* GeSi₅ (#12), constrained to the SnSi₅ lattice: DFT-LDA calculated Eg (direct) 0.609 eV
* LiCd₂GaS₄ (#121), constrained to the LiZn₂GaS₄ lattice: r2SCAN meta-GGA calculated Eg (direct) 2.893 eV
* KAgZn3O4 (Cm): HSE06 hybrid DFT calculated Eg (direct) 1.808 eV
* Ru3As7P5 (P1), +2% uniaxial strain along [010]: HSE06 hybrid DFT calculated Eg (direct) 1.809 eV
* lead sulphide (#11), at a pressure of 6 GPa: HSE06 hybrid DFT calculated Eg (direct) 1.122 eV; vs measured: PbS (rocksalt, Fm-3m) at ambient pressure: smallest direct gap = 0.41 eV (300 K)
* Al₈PAs₇ (#160): PBE0 calculated Eg (direct) 3.519 eV
* Mg₄ZnO₅ (#166), +1.6% equibiaxial strain in (0001): r2SCANh calculated Eg (direct) 5.023 eV
* Mg₂CdP₂ (#156): HSE06 hybrid DFT calculated Eg (direct) 1.651 eV
* YScInN₃ (#44), -1.5% (001) biaxial strain, out-of-plane dimension fixed: HSE06 hybrid DFT calculated Eg (direct) 2.644 eV
* MgZn3S2Se2 (R3m), +1% uniaxial strain along [0001], other dimensions held: GGA-PBEsol calculated Eg (direct) 1.362 eV
* Mg₃ZnS₂Se₂ (#160): HSEsol calculated Eg (direct) 3.040 eV
* rock-salt YN (Fm-3m), +3% uniaxial strain along [001], other dimensions held: QSGW calculated Eg (direct) 1.916 eV; vs measured: unstrained YN (Fm-3m): smallest direct gap = 1.45 eV (powder, optical absorption edge)
* SiSn (P63mc): r2SCAN+D3(BJ)+SOC calculated Eg (direct) 0.583 eV
* aluminium niobate (#30): evGW@r2SCAN calculated Eg (direct) 6.082 eV
* KSrRhF₆ (#149), +0.5% equibiaxial strain in (11-20): RS-DDH calculated Eg (direct) 7.381 eV
* strontium hafnate (#63), +1.5% equibiaxial strain in (001): DD-r2SCANH+SOC calculated Eg (direct) 5.855 eV; vs measured: SrHfO3 (Pnma): band gap = 6.1 eV (film, spectroscopic ellipsometry)